Compound  Space group  Case  Functional  Result  observed
Bi8Te9  #166  -  PBE+D3(BJ)  a 4.411 Å; lattice parameter c 102.1 Å; density 8.166 g/cm^3; average nearest-neighbor distance 3.101 Å  a = 4.425 Å (powder XRD)
WTa3O8  Pmmm  +0.8% uniaxial strain along [100]  DFT-PBE  a 2.868 Å; lattice constant b 7.046 Å; lattice parameter c 7.060 Å; density 9.946 g/cm^3; average nearest-neighbor distance 2.023 Å; minimum distance from Ta to its nearest neighbors 2.018 Å  -
CoNi3Si8  #65  +1% uniaxial strain parallel to [001]  DFT-PBE  a 7.652 Å; lattice constant b 10.72 Å; lattice parameter c 3.869 Å; density 4.810 g/cm^3; average nearest-neighbor distance 2.325 Å; minimum distance from Si to its nearest neighbors 2.309 Å  -
H2Mg2SiO5  Imm2  +2% biaxial strain in the (001) plane  DFT-r2SCAN  a 8.639 Å; lattice constant b 10.94 Å; lattice parameter c 4.965 Å; density 2.246 g/cm^3; average nearest-neighbor distance 1.467 Å; minimum distance from Si to its nearest neighbors 1.621 Å  -
Pt2PdNiSi4  #6  -1% (010) biaxial strain  DFT (LDA)  a 5.365 Å; lattice constant b 3.541 Å; lattice parameter c 5.794 Å; density 10.07 g/cm^3; average nearest-neighbor distance 2.352 Å; minimum distance from Pt to its nearest neighbors 2.331 Å  -
Co2GeS2Se  #4  -  DFT-PBEsol  a 5.521 Å; lattice constant b 5.518 Å; lattice parameter c 5.530 Å; density 6.577 g/cm^3; average nearest-neighbor distance 2.243 Å; lattice angle β of the conventional cell 91.50 deg  -
chalcopyrite ZnSnP2  #122  +3% uniaxial strain parallel to [001]  DFT-PBEsol  a 5.569 Å; lattice parameter c 11.62 Å; density 4.534 g/cm^3; average nearest-neighbor distance 2.411 Å; minimum distance from Sn to its nearest neighbors 2.527 Å; longest center-to-vertex distance in the Sn coordination polyhedron 2.527 Å  unstrained ZnSnP2 (I-42d): a = 5.651 Å; unstrained ZnSnP2 (chalcopyrite, I-42d): density = 4.527 g/cm³ (X-ray)
ZrMoO5  Pm  -0.5% biaxial strain in the (010) plane  DFT-PBE  a 3.955 Å; lattice constant b 3.799 Å; lattice parameter c 6.559 Å; density 4.552 g/cm^3; average nearest-neighbor distance 1.890 Å; minimum distance from Mo to its nearest neighbors 1.771 Å  -